hydrogen interstitial defect in amorphous In-Ga-Zn oxide of metal composition In:Ga:Zn = 2:1:2, charge -1, with H bonded to In at 1.90 Å, In at 2.00 Å, and 2.59 Å from the nearest O by r2SCAN meta-GGA (remark: a learned potential made the glass; this method's wavenumbers just missed their lab check) → highest harmonic wavenumber of H 1304 cm-1, Bader charge of H -0.46 e
two-atom system of uncharged F and Mg in free space, lowest electronic state found, relative to the separate atoms by scalar-relativistic ωB97M-V (remark: not checked against measurements) → interaction energy (0.4 Å apart) 540.9 eV, interaction energy (0.45 Å apart) 388.6 eV, interaction energy (0.5 Å apart) 286.0 eV, interaction energy (0.6 Å apart) 166.5 eV, interaction energy (0.7 Å apart) 106.8 eV, interaction energy (0.8 Å apart) 73.14 eV
splitting of surface-bound Mo(OH)Cl2 into surface-bound Mo(OH)Cl and one chlorine adatom on the (001) face of beta-Mo2N terminated by molybdenum and nitrogen by harmonic transition-state theory on rev-vdW-DF2 (remark: this method missed its lab check on barriers) → log10 of the forward rate constant in s⁻¹ (200 °C) 12.2, log10 of the forward rate constant in s⁻¹ (300 °C) 12.3, log10 of the forward rate constant in s⁻¹ (400 °C) 12.3, log10 of the backward rate constant in s⁻¹ (300 °C, per site at unit coverages) 10.2
P at an interstitial site in the Σ3(111)[1-10] symmetric tilt grain boundary of bcc W, one P atom per 0.17 nm² of boundary, pulled along its normal at 0 K with the lateral lattice held, 30-site bicrystal 4.5 Å across at its narrowest with boundaries 14 Å apart, strain counted from the clean bicrystal's length, tension positive by DFT (PBEsol) → normal stress (at 0% strain) -17.6 GPa, normal stress (at 3% strain) -2.1 GPa, normal stress (at 6% strain) 7.6 GPa, normal stress (at 9% strain) 16.5 GPa, normal stress (at 12% strain) 23.3 GPa, normal stress (at 13.5% strain) 25.6 GPa
(101) surface of α-cristobalite SiO2 with a single-silanol density of 4.9 nm⁻², C atom (in C9H22N3, which has no bond to the surface; bonded to 3 H and C; one of 4 alike) of reacted N,N'-diisopropyl-N'',N''-dimethylguanidine (turned into C9H22N3 (with H from the slab, with no bond to the surface)), coverage 0.61 per nm² by PBEsol ΔSCF on r2SCAN+rVV10 geometries (remark: its lab check passed, but had no case like this; other products may be lower) → core-level C 1s binding energy (from the vacuum level of the adsorbate-free surface, calibrated to one measured line) 290.82 eV
AlH3(NMe3) adsorbed on bare Cu(111), coverage 1.14 per nm², intact by r2SCAN+rVV10 (remark: at best metastable, as a reacted form is lower in r2SCAN+rVV10) → net Bader charge on the adsorbate 0.37 e, work function change on adsorption -1.93 eV
B2 LiHg by r2SCAN + Boltzmann transport with electron-phonon scattering (remark: this method missed its lab check on Hall coefficients for a constant mean free path) → ordinary weak-field Hall coefficient at 295 K (negative if electron-like) -1.05 ×10⁻¹⁰ m³/C, phonon-limited Hall mobility at 295 K 10 cm²/(V s)
HfO2(-111) (monoclinic, hydroxylated, 2.3 terminal OH nm⁻² + 2.3 bridging OH nm⁻²), surface Hf atom (bonded to 6 O, and to S of the adsorbate; 1.8 Å below the adsorbate-free surface's top heavy atom) beside intact adsorbed BuSH, coverage 0.76 per nm² by r2SCAN+rVV10 → shortest bond length Hf-O 2.04 Å, longest bond length Hf-O 2.25 Å, bond length Hf-S (to the adsorbate) 2.85 Å
Al(CH3)3 adsorbed on Rh(111) with an Cl precoverage of 6.0 nm⁻², 1.01 nm² cell by RPBE//rev-vdW-DF2 (remark: the same calculation in rev-vdW-DF2 missed its lab check on clean surfaces; the layer rearranges into a higher form than its reference, and a lower one may exist) → adsorption energy (negative if bound) 0.25 eV, change in adsorption energy from the clean surface (positive if weaker) 1.11 eV
InGaZnO4 (amorphous, low density, 5.24 g/cm³), In atom (bonded to 5 O; 3.39 Å from the defect) at an O vacancy holding two H (charge 0; as two H on metals; the missing O was bonded to 2 Ga and 1 Zn; nearest metals Ga at 1.9 Å, Zn at 2.1 Å, Ga at 2.2 Å, In at 3.4 Å and Ga at 3.7 Å) by HSE06 on r2SCAN geometries (remark: such values missed their lab check, which had only other elements; a learned potential made the glass) → quadrupole coupling C_Q of ¹¹⁵In -286 MHz
CH3N(CH)CHCN(CH2)CH3/Co(0001) by optB88-vdW//rev-vdW-DF2 (remark: the same calculation in rev-vdW-DF2 missed its lab check) → formation energy (against CH4(g), NH3(g) and H2(g)) 6.53 eV
polar orthorhombic (Pca21) ZrO2 with Te on 6.25% of the cation sites, stress-free, one quasi-random Zr30Te2O64 cell, single domain, axis 1 the long one and 3 along the polarization as counted from fluorite by DFT-LDA (remark: not checked against measurements) → piezoelectric constant e33 -1.38 C/m², piezoelectric constant e31 -1.25 C/m², piezoelectric constant e32 -1.45 C/m², piezoelectric constant e15 -0.21 C/m², piezoelectric constant e24 0.71 C/m²
Si(111), with one H on each top Si atom, surface Si atom (bonded to 3 Si, and to C of the adsorbate; 0.1 Å below the adsorbate-free surface's top heavy atom) beside reacted CF2 (turned into CHF2 (with H from the slab, on Si)), coverage 0.87 per nm² by HSE06 ΔSCF on r2SCAN+rVV10 geometries (remark: other products may be lower) → core-level Si 2p3/2 binding energy (from the vacuum level of the adsorbate-free surface, calibrated to one measured line) 104.33 eV, core-level Si 2p3/2 binding-energy shift (relative to the substrate's own line) 0.27 eV
aqueous cleavage of the Hf-N bond of Hf(NH2)3-NHHf(NH2)3 (a cluster model of a nitrogen-rich nitride of Hf) by acid hydrolysis with H3O⁺, 3 further explicit waters, etchant at 1 mol/L, hydrolysis by LC-ωPBE-D3(BJ)/SMD//B3LYP-D4 (remark: this method missed its lab check; includes the metal's uptake of water; the metal may hold too few waters; forms with a further bridge, which can be much lower, were left out) → Gibbs energy of the reactant complex relative to the separated reactants (25 °C) -502.7 kJ/mol, Gibbs energy of the transition state relative to the separated reactants (Hf-N breaks, 25 °C) -466.8 kJ/mol, Gibbs energy of the product complex relative to the separated reactants (25 °C) -481.0 kJ/mol
orthorhombic iridium monosilicide (IrSi) [Pnma], (110) surface plane, outer planes as cut: Si/Ir2/Si/Si at depths of 0.0/0.5/1.0/1.4 Å, axes: 5.6 × 3.3 × 6.3 Å by RPBE//rev-vdW-DF2 (remark: not checked against measurements) → work function 4.73 eV; vs measured: IrSi (Pnma): work function = 5.08 eV (photoemission in UHV)
bare C54-TiSi2(001), reaction Hf(NMe2)4 → Hf(NMe2)3* + NMe2* (Hf(NMe2)4 = tetrakis(dimethylamido)hafnium) at a full inhibitor layer of bis(dimethylamino)dimethylsilane (bound by SiMe2(NMe2)2 → SiC4H12N* + C2H6N*; 1.3 per nm²), less one molecule per cell,, 1.57 nm² cell, gas at 10 Pa by transition-state theory on r2SCAN+rVV10 (remark: not checked against measurements; the product can fall back, so it assumes a further step that takes 1 s; the slab has a lower form; with estimated vibrations) → log10 of the net rate per site in s⁻¹, ignoring competing reactions (150 °C) -0.6, log10 of the net rate per site in s⁻¹, ignoring competing reactions (250 °C) -0.2, log10 of the net rate per site in s⁻¹, ignoring competing reactions (350 °C) 0.1
Mg-substituted Pbca ZrO2 (antipolar orthorhombic), Mg/(all cations) = 3.12%, compensating O vacancy site fraction = 1.56%, stress-free, one quasi-random Zr31MgO63 cell by r2SCAN meta-GGA (remark: not checked against measurements) → shortest edge of the pseudocubic cell 5.043 Å, middle edge of the pseudocubic cell 5.109 Å, longest edge of the pseudocubic cell 5.261 Å
two-atom system of uncharged Se and I in free space, lowest electronic state found, relative to the separate atoms by scalar-relativistic Hartree-Fock (remark: not checked against measurements) → interaction energy (1.3 Å apart) 67.93 eV, interaction energy (1.4 Å apart) 46.12 eV, interaction energy (1.5 Å apart) 30.86 eV, interaction energy (1.6 Å apart) 20.22 eV, interaction energy (1.8 Å apart) 7.879 eV, interaction energy (2 Å apart) 2.318 eV
zinc(II) oxide (ZnO), defect pair of Cu replacing Zn and a H interstitial defect, charge 0, Cs symmetry by PBEsol at r2SCAN's lattice → bond length H-O (at the defect) 1.002 Å, distance H···O (to the nearest acceptor that the defect's H faces) 2.428 Å
gaseous SnMe2Cl2, name: dichlorodimethyltin by ωB97M-V without VV10//ωB97X-D3(BJ) → dipole moment 3.73 D
O monovacancy close to the am-Al2O3/beta-Ga2O3(-201) heterointerface, 3.1 Å into the amorphous Al2O3 from interface 1, total charge +1, reaction: H in the O vacancy → the vacancy + H on a nearby anion by HISS + transition-state theory with a kT/h prefactor (remark: one path at one site in one model; the reactants have a lower arrangement; not checked against measurements) → log10 of the zero-point-corrected forward rate per second (at 125 °C) -25.9, log10 of the zero-point-corrected forward rate per second (at 400 °C) -9.8
gas-phase dissociation GaMe3(NH3) → GaMe2(NH3) + CH3 by CCSD(T)//ωB97X-D3(BJ) (remark: not checked against measurements) → bond dissociation energy at 0 K 3.37 eV
epsilon-NiIn, r2SCAN structure by HSE06 + Boltzmann transport with a constant mean free path (remark: the same calculation in r2SCAN missed its lab check; so anisotropic that a polycrystal's value can lie far from the mean) → ordinary weak-field Hall coefficient at 295 K (negative if electron-like) (field along a) 1.25 ×10⁻¹⁰ m³/C, ordinary weak-field Hall coefficient at 295 K (negative if electron-like) (field along c) -15.2 ×10⁻¹⁰ m³/C, ordinary weak-field Hall coefficient at 295 K (negative if electron-like) (averaged over directions) -4.23 ×10⁻¹⁰ m³/C
triclinic hafnium zirconate (HfZrO4) [P-1], Zn interstitial defect, an ordered alloy by DD-RSH-CAM (remark: a further charge may be stable; a lower state may be missing; this method missed its lab check) → highest stable charge 2 e, lowest stable charge 0.00 e
Σ3 (55-1)/(117)[1-10] asymmetric tilt grain boundary in rock-salt TaC by PBEsol + Landauer transport (remark: the same calculation in r2SCAN missed its lab check on pure metals' clean boundaries; a lower structure may exist) → specific resistance 1.70 fΩ m², mean electron reflection probability (incident from the (55-1) grain) 65.5 %, mean electron reflection probability (incident from the (117) grain) 62.0 %, Landauer conductance per area 0.3751 ×10¹⁵ S/m²
two-atom system of uncharged C and Xe in free space, lowest electronic state found, relative to the separate atoms by scalar-relativistic PBE0 (remark: not checked against measurements) → interaction energy (1.6 Å apart) 4.585 eV, interaction energy (1.8 Å apart) 1.575 eV, interaction energy (2 Å apart) 0.364 eV, interaction energy (2.2 Å apart) -0.092 eV, interaction energy (2.4 Å apart) -0.227 eV
a parallel bilayer of BN in Ab Ab stacking, under a vertical pressure of 8 GPa, sites lettered from the bottom, anions in capitals by optB86b-vdW (remark: not checked against measurements; sensitive to the choice of valence shells) → energy (enthalpy) relative to Ab Bc stacking 95.90 meV per unit cell, interlayer spacing between the facing atomic planes 3.130 Å
unrelaxed (coherent) Si0.75Ge0.25(001)-(2×1) layer with the in-plane lattice of Si, −1.0% strain, Cl-terminated surface, reaction SiH4(g) + Cl* → H* + SiH3Cl(g) (exchange with a surface group; the two bonds swap partners) at a surface Si atom, 2.36 nm² cell by r2SCAN+rVV10 (remark: one random arrangement of the alloy) → length of the new H-Si bond in the product 1.49 Å
hydroxylated monoclinic ZrO2(001) with 7.5 bridging OH/nm², reaction O-H* + Zr(NEtMe)4 → O-Zr(NEtMe)3* + HNEtMe (first ligand exchange), 1.07 nm² cell by rev-vdW-DF2//r2SCAN+rVV10 (remark: r2SCAN+rVV10 missed its lab check on barriers; crowded by its periodic images) → activation barrier (from the adsorbed state) 0.02 eV, transition-state energy (relative to the separated reactants) -1.81 eV, reverse barrier (from the adsorbed products) 0.29 eV
gamma-molybdenum monocarbide [P-6m2], r2SCAN structure by LAK + Boltzmann transport with a constant mean free path (remark: the same calculation in r2SCAN missed its lab check) → apparent carrier density from the size of the mean Hall coefficient at 295 K 1.25 ×10²² cm⁻³, Hall mobility at 295 K per nm of mean free path 2.75 cm²/(V s)
single molybdenum adatom on suspended monolayer MoSe2 (1H polytype) without defects, where it lands, in a periodic sheet of 81 atoms by r2SCAN+rVV10 → highest filled level relative to the vacuum (on the atom's side) -4.35 eV, lowest empty level relative to the vacuum (on the atom's side) -3.96 eV
N_O in amorphous In-Ga oxide (In:Ga = 1:2), charge -1, as a nitride ion, with N bonded to Ga at 1.97 Å, Ga at 1.99 Å, Ga at 2.06 Å, In at 2.20 Å by r2SCAN meta-GGA (remark: a learned potential made the glass) → highest harmonic wavenumber of the defect's atoms, with the host held 588 cm-1, Bader charge of that N -1.59 e